Simulation summary

With DFT (PBEsol), we obtain for WC-type molybdenum monophosphide (under biaxial strain of +4.5% in the (10-10) plane) (remark: without LO-TO splitting) a maximum zone-center phonon frequency (no LO-TO splitting) of 372 cm^-1. Measurements on unstrained MoP (P-6m2) find a highest zone-centre phonon of 409 cm⁻¹ (single crystal, Raman at room temperature).
With DFT (PBEsol), we obtain for double perovskite InNaCs2F6 (remark: without LO-TO splitting) a maximum zone-center phonon frequency (no LO-TO splitting) of 472 cm^-1.
Calculations on fluorite cadmium difluoride (at 5 GPa) with DFT (PBEsol) (remark: without LO-TO splitting) yield a maximum zone-center phonon frequency (no LO-TO splitting) of 328 cm^-1. Experiment gives CdF2 (Fm-3m) at ambient pressure a highest zone-centre phonon of 315 cm⁻¹ (300 K, Raman scattering).
With DFT (PBEsol), we obtain for breithauptite (NiSb) (space group P63/mmc) (at 5 GPa) (remark: without LO-TO splitting) a maximum zone-center phonon frequency (no LO-TO splitting) of 289 cm^-1.